{"formula": "CGe5Si2", "sg": "#156", "xc": "DFT (PBEsol)", "atomic volume [A^3/atom]": 19.3}
{"formula": "BaCdSe2O6", "sg": "#148", "xc": "HSE06 hybrid DFT", "atomic volume [A^3/atom]": 16.6, "lab value": "BaCdSe2O6 (Pnma): volume 16.10 Å³/atom (273 K, diffraction)"}
{"formula": "OsGe", "sg": "#198", "xc": "DFT (PBEsol)", "atomic volume [A^3/atom]": 14.5}
{"formula": "MnAgGa", "sg": "#194", "xc": "DFT (PBEsol)", "atomic volume [A^3/atom]": 15.1}
{"formula": "SrAl2S4", "sg": "#97", "xc": "r2SCAN meta-GGA", "atomic volume [A^3/atom]": 23.6}
{"formula": "ordered Cd0.125Zn0.875Se0.25Te0.75", "sg": "#25", "xc": "r2SCAN meta-GGA", "atomic volume [A^3/atom]": 27.8}
{"formula": "Sc2InS", "sg": "R-3m", "xc": "SOGGA", "atomic volume [A^3/atom]": 20.1}
{"formula": "Pb3SnSe4", "sg": "#123", "xc": "GFN1-xTB (tight binding)", "atomic volume [A^3/atom]": 25.0}
{"formula": "Mg2BeHgZn2Te3S3", "sg": "#1", "xc": "DFT (PBEsol)", "atomic volume [A^3/atom]": 24.4}
{"formula": "Ti2PS2", "sg": "#12", "xc": "HSE06+D3(BJ)", "atomic volume [A^3/atom]": 16.4}
{"formula": "ordered Mo0.5W0.5GeSi", "sg": "#65", "xc": "PET-OMAD-S (machine-learned potential)", "atomic volume [A^3/atom]": 14.1}
{"formula": "MnAsS4", "sg": "#12", "xc": "r2SCAN+rVV10", "atomic volume [A^3/atom]": 19.2}